Computed values

Task: estimate the r2SCAN result for YLa7O12 (No. 6) (12 GPa).
Answer: energy at which optical absorption first reaches 10 per micrometre 4.532 eV, spectral reflectance at 589 nm 14.93 %, optical constant n at 589 nm 2.259, extinction coefficient κ (λ = 589 nm) 0.000, optical constant n at 193 nm 2.735 and extinction coefficient κ (λ = 193 nm) 0.997

Q: What does r2SCAN give for Ca2Ga2O5 (Ima2) (-1.2% uniaxial strain along [010])?
A: The energy at which optical absorption first reaches 10 per micrometre is 4.889 eV, the spectral reflectance at 589 nm is 10.08 %, the optical constant n at 589 nm is 1.931, the extinction coefficient κ (λ = 589 nm) is 0.000, the optical constant n at 193 nm is 2.348 and the extinction coefficient κ (λ = 193 nm) is 0.407.

Q: What does rMS-RPBEl give for CoPdHf3Si4 (Cm)?
A: The theoretical Eg is 0.00 eV.

Task: estimate the PET-OMAD-S (machine-learned potential) result for CaY3Zn8 (R3m).
Answer: ΔHf -0.34 eV atom⁻¹

Task: estimate the PBEsol result for Co7Nb2 (No. 12) ((100) in-plane biaxial strain of +0.8%).
Answer: mean density of states in a window of roughly ±0.2 eV centred on EF 1.449 states/eV per atom, spin polarisation of the electronic states near the Fermi level -47.05 %, largest local spin magnetic moment μ_spin 0.967 μB, strain-induced change in total energy 0.546 meV atom⁻¹ and half-trace of the in-plane stress tensor (compression negative) 1.257 GPa

Task: estimate the MACE-MPA-0 (machine-learned potential) result for Ga5CoLu (No. 123).
Answer: mean atomic volume 16.9 Å^3/atom

Q: What does HSE06 give for Ba3CaHf2O8 (P-3m1)?
A: The ΔHf is -3.17 eV atom⁻¹.

Q: What does r2SCAN give for CuCoTa2 (No. 139)?
A: The mean atomic volume is 14.4 Å^3/atom.

Task: estimate the r2SCAN result for NaSbSeTe (No. 160).
Answer: theoretical Eg 1.08 eV

Q: What does PBEsol give for Sr2RuAlO6 (Fm-3m) (+2% biaxial strain in the (001) plane) (remark: not the ground state)?
A: The mean density of states in a window of roughly ±0.2 eV centred on EF is 0.279 states/eV per atom, the spin polarisation of the electronic states near the Fermi level is 10.10 %, the largest local spin magnetic moment μ_spin is 1.248 μB, the strain-induced change in total energy is 8.530 meV atom⁻¹ and the half-trace of the in-plane stress tensor (compression negative) is 6.068 GPa.

Task: estimate the r2SCAN result for Ni9FeHf2 (No. 123).
Answer: mean atomic volume 12.0 Å^3/atom

Task: estimate the PBEsol result for orthorhombic magnesium silicon nitride ([001] axis strained by +1.6%, remaining dimensions unchanged).
Answer: theoretical Eg 3.93 eV
In experiments on unstrained MgSiN2 (wurtzite-type superstructure, orthorhombic, Pna21), the band gap is 5.6 eV (powder, X-ray absorption and emission spectroscopy).

Task: estimate the PET-OMAD-S (machine-learned potential) result for GaNb3C2 (No. 194).
Answer: VRH shear modulus G 106.0 GPa, E_VRH 267.8 GPa, elastic stiffness coefficient c11 307.6 GPa, elastic stiffness coefficient c12 102.3 GPa, elastic stiffness coefficient c13 145.6 GPa and elastic stiffness coefficient c33 296.2 GPa

Q: What does PBEsol give for ordered Sn0.2Ge0.8Se0.6Te0.4 (No. 107) ((110) plane strained biaxially by +2%, remaining dimensions unchanged)?
A: The theoretical smallest valence-to-conduction band gap at the same k-point is 0.363 eV.

Q: What does r²SCAN+D3(BJ) give for C13H6F3I2N (P212121) (at 2 GPa)?
A: The electron effective mass is 3.57 mₑ.

Q: What does HSE06 give for MgCs2Ge (No. 63)?
A: The ΔHf is -0.07 eV atom⁻¹.